Calculated properties

Ta5Pd in C2/m was studied in HISS, where its volume equals 17.4 Å³ per atom.

Within GGA-PBEsol, ZnB2GeN4 in I-42m, no. 121 is found to have a volume of 8.3 Å³ per atom.

Within HSE06 hybrid DFT, Cs2HfBr5I in I4mm, no. 107 is found to have a volume of 40.0 Å³ per atom.

Within PET-MAD-S 1.6 (machine-learned potential), BaZrAs2 in P63/mmc (-1% biaxial strain in the (10-10) plane) is found to have a volume of 26.5 Å³ per atom.

Au5Ag4Sb in P3m1, no. 156 was studied in SOGGA, where its volume equals 19.5 Å³ per atom.

Within GGA-PBEsol, Nb4Si2BC in P312, no. 149 is found to have a volume of 13.9 Å³ per atom.

C2H5N7O4 in P21/c, no. 14 (at 1 GPa) was studied in CHGNet 0.3.0+D3(BJ) (machine-learned potential) (remark: doubtful: it relaxed to a cell whose proportions differ from the given one's by over 8%), where its volume equals 8.9 Å³ per atom. Measurements on C2H5N7O4 (P21/c) at ambient pressure find a volume of 9.37 Å³/atom (153 K, diffraction).

GaAl3BP5 in R3m, no. 160 (-1% biaxial strain in the (10-10) plane) was studied in PET-MAD-S 1.6 (machine-learned potential), where its volume equals 18.5 Å³ per atom.

MoCrGaC in P-3m1, no. 164 was studied in GGA-PBEsol, where its volume equals 11.9 Å³ per atom.

CsKPdSi2 in P-6m2, no. 187 was studied in GGA-PBEsol, where its volume equals 39.6 Å³ per atom.

Within HSE06 hybrid DFT, GdPd2Si2 in I4/mmm, no. 139 is found to have a volume of 17.2 Å³ per atom.

Within GGA-PBEsol, PbZnSSe in R3m is found to have a volume of 26.9 Å³ per atom.

CaLaIrZn in Amm2, no. 38 was studied in PET-OMat-S (machine-learned potential), where its volume equals 24.8 Å³ per atom.

Within optPBE-vdW, Rh5Mn in P-3m1, no. 164 (remark: doubtful) is found to have a volume of 13.8 Å³ per atom.

Mg2LaTaO6 in R-3, no. 148 (+3% uniaxial strain along [11-20]) was studied in r2SCAN+rVV10, where its volume equals 12.9 Å³ per atom.

Within r2SCAN meta-GGA, BeAg2SnTe4 in Fmm2, no. 42 is found to have a volume of 30.3 Å³ per atom.

rock-salt InP in Fm-3m was studied in GGA-PBEsol, where its volume equals 20.2 Å³ per atom. In the lab, InP (F-43m) shows a volume of 25.41 Å³/atom (diffraction).

Within HSE12, HfZr3Mo2Si4 in Amm2 (-1% biaxial strain in the (001) plane) is found to have a volume of 16.6 Å³ per atom.

Within r2SCAN+rVV10, Ni6Al5Ga in Cmmm is found to have a volume of 11.7 Å³ per atom.

Within GGA-PBEsol, WMo2CrC4 in Pmm2, no. 25 (Pmm2 order with 22% unlike pairs) is found to have a volume of 9.7 Å³ per atom.

Within EAM (force field), Co3Pd in Pmmn, no. 59 is found to have a volume of 12.2 Å³ per atom.

Mg3MnN2O in P4/mmm, no. 123 was studied in TM, where its volume equals 10.8 Å³ per atom.

Fe4PtNi in Cmmm, no. 65 (-0.8% biaxial strain in the (001) plane) was studied in GGA-PBEsol, where its volume equals 11.8 Å³ per atom.

Within GGA-PBEsol, Al3BAs3Sb in Amm2, no. 38 (-3% uniaxial strain along [001]) is found to have a volume of 21.6 Å³ per atom.

Ti2WPt3 in P3m1, no. 156 (at 3 GPa) was studied in MACE-MPA-0 (machine-learned potential), where its volume equals 15.6 Å³ per atom.

Co3Ni3Ru2 in Pmmm, no. 47 was studied in GGA-PBEsol, where its volume equals 11.0 Å³ per atom.

Within GGA-PBEsol, Ga2AlB2As5 in P1, no. 1 (Cm order with 42% unlike pairs) is found to have a volume of 18.8 Å³ per atom.

ordered In0.25Sc0.125Al0.625N in Cm, no. 8 was studied in PET-OMAD-S (machine-learned potential), where its volume equals 12.1 Å³ per atom.

Within BEEF-vdW, C34H28N4 in C2/m, no. 12 (at 3 GPa) is found to have a volume of 8.8 Å³ per atom. Experimentally, C34H28N4 (C2/m) at ambient pressure has a volume of 10.25 Å³/atom (296 K, diffraction).

ε1-Cu3Ge in Pmmn (-1% biaxial strain in the (001) plane) was studied in r2SCAN meta-GGA, where its volume equals 12.3 Å³ per atom.

Co4PtRh3 in R3m, no. 160 was studied in GGA-PBEsol, where its volume equals 12.4 Å³ per atom.

Within r2SCAN meta-GGA, Pb3SeTe2 in P-3m1, no. 164 is found to have a volume of 33.0 Å³ per atom.